monoclinic tantalum(V) oxide(11-1) slab [C2/c] by DFT-r2SCAN → surface energy 0.89 J/m2
tetragonal Ba2Sc12Pd10CuSb12S2 [P-4m2] by DFT-r2SCAN → bulk modulus 89 GPa
tetragonal LiBSe2 [I-42d] by r2SCAN+rVV10 → bulk modulus 61 GPa
trigonal HgMo2Te4 [P-3m1] by HSE06+D3 → formation energy -0.28 eV/atom
chalcopyrite ZnGeSb2 [I-42d] by HSEsol → formation energy -0.04 eV/atom
orthorhombic ZrTl(111) slab [Cmcm] by DFT-r2SCAN → work function 4.17 eV
monoclinic NaCa3AlAs2Se2 [P2/m] by r2SCAN+rVV10 → magnetic moment 0.00 μB/atom
tetragonal HfZrNi2Ge2 [P-4m2] by DFT-r2SCAN → bulk modulus 153 GPa
monoclinic Ca3Mn2Si4O14 [C2/c] by r2SCAN+U → shear modulus 39 GPa, Young's modulus 102 GPa
HfNbSi2SbS [P4/nmm] by DFT-r2SCAN → volume 17.5 Å³/atom
NiAs-type PtSn(21-30) slab [P63/mmc] by DFT-r2SCAN → surface energy 1.12 J/m2
orthorhombic AlGeAsO6 [Pmn21] by r2SCAN+rVV10 → magnetic moment 0.00 μB/atom
rhombohedral Ca3La2Cu6 [R-3m] by r2SCAN+rVV10 → shear modulus 12 GPa, Young's modulus 33 GPa
trigonal CaY8MgSi6O26 [P3] by DFT-r2SCAN → density 4.48 g/cm³, energy above competing phases 10 meV/atom, cohesive energy 6.84 eV/atom
AuAlTe2 [I-42d], (101) surface by DFT-r2SCAN (remark: perhaps lowered by a distortion) → surface energy 0.30 J/m2
rhombohedral MgAuW3N5 [R3m] by DFT-r2SCAN → shear modulus 152 GPa, Young's modulus 387 GPa
trigonal GeNF [P-3m1] by a fit to the RPA's screening (on r2SCAN's bands) → inverse range of the screening 1.34 Å⁻¹
Sc3In(SH)4S4 [P3m1] by DFT-HSE06 → calculated band gap 2.40 eV
tetragonal AlTi2O5F [I4/m] by DFT-r2SCAN → volume 11.1 Å³/atom
orthorhombic CoSbTe [Pmn21] by DFT-r2SCAN → density 8.16 g/cm³, energy above competing phases -21 meV/atom, cohesive energy 3.36 eV/atom, states at Fermi level 0.22 per eV per atom [measured: CoSbTe (marcasite type, Pnnm): density 8.11 g/cm³ (298 K, X-ray density)]
Sc3HfC2 [R-3m] by DFT-r2SCAN → volume 17.1 Å³/atom
orthorhombic Lu3TaO7 [C2221], ISPIN = 1 by r2SCANh → calculated band gap 4.79 eV
orthorhombic V3GaC(011) slab [Cmcm] by DFT-r2SCAN → surface energy 2.49 J/m2
Ti2InN [R-3m] by DFT-r2SCAN → formation energy -1.18 eV/atom
orthorhombic CuNiVO4(010) slab [Cmcm], slab: large by the study of adsorption in HSE06+D4 (starting from r2SCAN+rVV10's structures) → adsorption energy of CO by HSE06+D4 -0.77 eV
tetragonal BaSc4Ir3Zn(001) slab [P4/nmm] by DFT-PBEsol → work function 2.26 eV
triclinic NaSi3BO8 [P-1] by DFT-HSE06 → calculated least direct gap 7.29 eV
orthorhombic Ca2MgN2 [Cmc21] by DFT-r2SCAN → density 2.98 g/cm³, energy above competing phases 58 meV/atom, cohesive energy 4.00 eV/atom
orthorhombic UNi2Zn3 [Imm2] by DFT-r2SCAN → shear modulus 40 GPa, Young's modulus 109 GPa
tetragonal Mo4NiGe3 [I4/mcm] by DFT-r2SCAN → magnetic moment 0.00 μB/atom
AgCuVO4 [Pnma] by DFT-r2SCAN → largest atomic moment 0.64 μB, magnetisation 0.00 T, lead of parallel spins over the best other order -27 meV per magnetic atom [measured: ordered moment 0.13 μB (for Cu, 0.13 K, neutron powder diffraction)]
tetragonal MgCoSi [P4/nmm] by DFT-r2SCAN → magnetic moment 0.00 μB/atom